Calculated properties

Crystal, Symmetry, Method, Remark, ω_max(Γ) [1/cm], expt.
tetragonal Mn2CaSrO6, No. 121, r2SCAN+U, has imaginary modes; without LO-TO splitting, 786, -
monoclinic ScNaP2O7, No. 14, r2SCAN, without LO-TO splitting, 1269, -
AgSnO(AsO4), C2/c, r2SCAN, without LO-TO splitting, 876, -
Sb2O5, Cmmm, r2SCAN, has imaginary modes; without LO-TO splitting, 913, -
omega-Hf, -, r2SCAN, without LO-TO splitting, 118, -
CaNi2Fe(PO4)3, Imma, r2SCAN+U, without LO-TO splitting, 1116, -
monoclinic KCsC4N6, No. 15, r2SCAN, without LO-TO splitting, 2269, -
orthorhombic Al2Ga3P3S3, No. 25, r2SCAN, without LO-TO splitting, 517, -
orthorhombic Ho2SrS4, No. 62, r2SCAN, without LO-TO splitting, 349, -
Na3AlAs2, Ibam, r2SCAN, without LO-TO splitting, 358, -
monoclinic V2MgO4, No. 8, r2SCAN+U, without LO-TO splitting, 684, -
monoclinic SrNi2(PO4)2·2H2O, No. 12, r2SCAN+U, has imaginary modes; without LO-TO splitting, 3704, -
orthorhombic CuSi2P3, No. 44, r2SCAN, without LO-TO splitting, 528, -
LiLa4CoO8, Cmmm, r2SCAN+U, without LO-TO splitting, 716, -
monoclinic Zn2MoO7Te, No. 4, r2SCAN, without LO-TO splitting, 934, -
Sr2(PO4)I, P21/c, r2SCAN, without LO-TO splitting, 1117, -
rhombohedral In2CaAs2O7, No. 155, r2SCAN, has imaginary modes; without LO-TO splitting, 860, -
monoclinic NaErS2O8, No. 11, r2SCAN, without LO-TO splitting, 1290, -
BaLaMgTaO6, F-43m, r2SCAN, has imaginary modes; without LO-TO splitting, 823, -
Ag2GeF7, C2/c, r2SCAN, has imaginary modes; without LO-TO splitting, 613, -
orthorhombic Zn2BaSb2, No. 62, r2SCAN+rVV10, without LO-TO splitting, 200, -
T′-Sm2CuO4, I4/mmm, r2SCAN, without LO-TO splitting, 531, "highest zone-centre phonon 534 cm⁻¹ (single crystal, 300 K, infrared reflectance)"
cubic SnZrSrBaO6, No. 216, r2SCAN, has imaginary modes; without LO-TO splitting, 807, -
Y2HfO5, Pnma, r2SCAN, without LO-TO splitting, 752, -
rhombohedral Pt4PdS8, No. 166, r2SCAN, without LO-TO splitting, 345, -
α-AgMgSb, -, r2SCAN, without LO-TO splitting, 246, -
monoclinic AgMnP2O8, No. 12, r2SCAN+U, without LO-TO splitting, 1143, -
BaSrTeS, R3m, r2SCAN+rVV10, without LO-TO splitting, 185, -
NH4La(SO4)2, P21/m, r2SCAN, has imaginary modes; without LO-TO splitting, 3467, -
monoclinic C5H6O6U, No. 14, r2SCAN+rVV10, without LO-TO splitting, 3134, -
tetragonal Ag3PSe4, No. 121, r2SCAN+rVV10, has imaginary modes; without LO-TO splitting, 381, -
IrBiP, P21/c, r2SCAN, without LO-TO splitting, 454, -